DFT results

| Formula | Space group | lab value | Theory | Result |
|---|---|---|---|---|
| La4Ge2Bi | I-42d, #122 | - | DFT (r2SCAN) | width of the hyperbolic range of photon energy 0.00 eV; chroma C* 2; lightness L* 70; redness a* 0.00; yellowness b* -2; least plasma energy over polarisations 1.24 eV |
| NiHf2N2 | I4/mmm | - | the bands' velocities (r2SCAN, with PBEsol's spin-orbit correction) | plasma energy in r2SCAN, with any correction for spin-orbit coupling 4.93 eV |
| AgTl3Te2 | P21/c, #14 | formation enthalpy -0.2576 eV/atom (298 K, EMF) | r2SCAN+rVV10 | energy of formation -0.3 eV per atom |
| Ga4Ni2Er3 | C2/m, #12 | - | DFT (r2SCAN) | bulk modulus 98 GPa |